{"formula": "Hf3Bi2Sb", "sg": "No. 63", "xc": "PBEsol", "bulk modulus B0 [GPa]": 104}
{"formula": "scheelite-type YVO4", "sg": "I41/a", "case": "-1.5% uniaxial strain along [001]", "experimental value": "unstrained YVO4 (I41/amd): volume 13.28 Å³/atom (diffraction)", "xc": "HSE06", "atomic volume [Å^3/atom]": 12}
{"formula": "alpha-Y2Si2O7", "sg": "P-1", "case": "+0.5% uniaxial strain along [001]", "xc": "B3PW91", "computed energy band gap [eV]": 6.8}
{"formula": "HgMg3S3Te", "sg": "No. 160", "xc": "PET-MAD-S 1.6 (machine-learned potential)", "remark": "without LO-TO splitting", "highest phonon wavenumber at q = 0 (without LO–TO splitting) [cm^-1]": 368}
{"formula": "CaLaIrZn", "sg": "No. 38", "case": "uniaxially strained by -0.75% along [001]", "xc": "HSEsol+SOC", "computed energy band gap [eV]": 0.0}
{"formula": "Sr2ZrRuO6", "sg": "I4/m", "xc": "r2SCAN", "atomic volume [Å^3/atom]": 13}
{"formula": "Ge5Te6", "sg": "No. 166", "case": "biaxially strained by +2% in the (0001) plane", "xc": "rSCAN", "density of states within about 0.4 eV of the Fermi energy [states/eV per atom]": 0.469}
{"formula": "In2PbFeCl6", "sg": "No. 148", "case": "uniaxial ε_[11-20] = -2.4%, ε⊥ = 0", "xc": "PBEsol", "near-EF spin polarization [%]": -100, "largest local magnetic moment (spin contribution) [μB]": 3.399, "ΔE vs. the undeformed cell [meV/atom]": 2.306, "uniaxial stress (tension positive) [GPa]": -1.019}
{"formula": "alpha-tantalum hemicarbide", "case": "biaxially strained by -4.5% in the (10-10) plane", "experimental value": "unstrained Ta2C (P-3m1): band gap 0 eV (a metal, no gap)", "xc": "r2SCAN", "computed energy band gap [eV]": 0.0}
{"formula": "AlAgF6", "sg": "No. 148", "case": "fixed RhAgF6 cell", "xc": "TM", "remark": "doubtful: a missing or small moment may come from starting with too little spin, or none", "density of states within about 0.2 eV of the Fermi energy [states/eV per atom]": 1.241}
{"formula": "Cu2CdSiSe2Te2", "sg": "Fmm2", "case": "-1.5% biaxial strain in the (100) plane", "xc": "HSE06", "atomic volume [Å^3/atom]": 25}
{"formula": "Pd5CuSn4", "sg": "No. 123", "xc": "PET-OMat-S (machine-learned potential)", "bulk modulus B0 [GPa]": 104}
{"formula": "Ge5Se3Te2", "sg": "No. 166", "xc": "r2SCAN", "atomic volume [Å^3/atom]": 24}
{"formula": "ScTaC2", "sg": "No. 59", "xc": "PBEsol", "density of states within about 0.2 eV of the Fermi energy [states/eV per atom]": 0.144}
{"formula": "Ga2Al4AsSb5", "sg": "No. 25", "xc": "PBEsol", "electron effective mass [m0]": 0.13}
{"formula": "FeGaAl", "sg": "No. 107", "case": "under an applied pressure of 2 GPa", "xc": "PBE0", "atomic volume [Å^3/atom]": 12}